DFT-HSE06 predicts that Ba2ZnBi2 (Cmc21) has a ΔHf of -0.87 eV per atom.
r2SCAN+D3(BJ) gives tetraphosphorus nonasulfide (#14) (uniaxial [100] strain of +1%) (remark: doubtful) a hole effective mass (harmonic mean over directions) of 3.448 m₀.
DFT-PBEsol gives Sc₃Ga₂Al₂N₇ (#160) (uniaxial [112̄0] strain of -1.2%) a calculated minimum direct band gap of 1.141 eV.
DFT-PBEsol predicts that Zn4InPbSi2As8 (Amm2) (-1% uniaxial strain along [010]) has a DOS within ~0.4 eV of EF of 0.298 states/eV per atom, an E(ε) − E(0) of 0.443 meV per atom and a uniaxial stress (+ tensile, − compressive) of -0.530 GPa.
LDA+SOC predicts that NpAl₃ (#221) (+4.5% [110] uniaxial strain, lateral dimensions fixed) (remark: not the ground state) has a DOS within ~0.2 eV of EF of 1.416 states/eV per atom, a maximum atom-resolved spin moment of 2.952 μB and a largest absolute orbital contribution to an atom's magnetic moment of 3.143 μB. Measurements on unstrained NpAl3 (Pm-3m) find an ordered moment of 1.3 μB (polycrystal, for Np, neutron diffraction and 237Np Mössbauer spectroscopy).
r2SCAN+D3(BJ) gives NbSn₂Se₆ (#12) a mean bond length between the Se site and its 3 nearest neighbours of 2.685 angstrom.
AM05 predicts that Ba₄Mg₃Li (#123) has a calculated VBM–CBM gap of 0.00 eV.
HSEsol gives MgZr₂Pt₉ (#123) (-1% (110) biaxial strain) a calculated VBM–CBM gap of 0.00 eV.